CoHfNiSi3 (R3m, rhombohedral), +1.5% biaxial strain in the (0001) plane by SCAN -> DOS within ~0.2 eV of E_F 0.341 states/eV per atom
RuSc6Te2 (P-62m, hexagonal) by PBEsol+DMFT -> highest long-lived on-site d-electron moment in the paramagnetic (PM) phase 0.051 μB, maximum instantaneous local moment of a d shell 1.480 μB, m*/m_band 1.011
AsBa2Cs2P (P4mm, tetragonal) by MACE-MPA-0 (machine-learned potential) -> elastic stiffness constant C44 3.49 GPa, Voigt-Reuss-Hill Poisson ratio ν_VRH 0.274, polycrystalline P-wave velocity 2.311 km s⁻¹, v_t (polycrystal) 1.288 km s⁻¹, Debye temperature Θ_D from the average sound velocity 120.8 K
AlAs4Ga5P2 (Pmm2, orthorhombic) by r2SCAN meta-GGA -> maximum first-shell bond length around gallium 2.445 Å
Al5GaN6Zr12 (P-62m, hexagonal) by r2SCAN meta-GGA -> calculated electronic band gap 0.00 eV
Sr2ScIn3O8 (R-3m), on the lattice of Sr2In3GaO8 by r2SCAN meta-GGA -> electron effective mass m* 0.34 mₑ
Hf2Pt3Si4 (P-3m1, trigonal) by DFT (PBEsol) (remark: doubtful: two programs disagree under PBEsol) -> extinction coefficient at 589 nm 2.377, refractive index at 193 nm 2.261
rock-salt yttrium nitride by SOGGA -> atomic volume 14.2 Å³ per atom [lab value: volume = 14.50 Å³/atom (diffraction)]
AlInN2 (P3m1, trigonal) by GW (G₀W₀@LDA) -> calculated smallest direct gap 2.013 eV [lab value: Al0.5In0.5N (alloy, wurtzite, P63mc): optical gap = 2.56 eV (film, sputtered on sapphire, degenerate n-type 10^20-10^21 cm-3, Burstein-Moss shifted)]
lithium niobate-type zinc metagermanate, at 4.5 GPa by TASK -> harmonic average of the effective mass of holes over crystal directions 2.305 mₑ
S6SnTiZr (P-31c, trigonal) by B3PW91 -> calculated electronic band gap 1.49 eV
CoMn2Ni (P-6m2, hexagonal), on the lattice of CoNiPt2 by AM05 -> magnetic moment 2.34 Bohr magnetons per atom
AuCu5 (Pmmn, orthorhombic), +1.5% uniaxial strain along [001], other dimensions held by r2SCAN meta-GGA -> DOS within ~0.4 eV of E_F 0.287 states/eV per atom, E_strained − E_unstrained 1.677 meV per atom, uniaxial stress (tension positive) 3.256 GPa
BaNO2Ta (P4/mmm, tetragonal) by HSE06@PBE -> calculated smallest direct gap 1.669 eV
F6NiRu (P312, trigonal), -1% uniaxial strain along [1-100] by MACE-MPA-0 (machine-learned potential) -> atomic volume 12.1 Å³ per atom
CSbV2 (P63/mmc, hexagonal), on the lattice of Ti2CSb by HSE06 hybrid DFT -> DOS within ~0.2 eV of E_F 0.530 states/eV per atom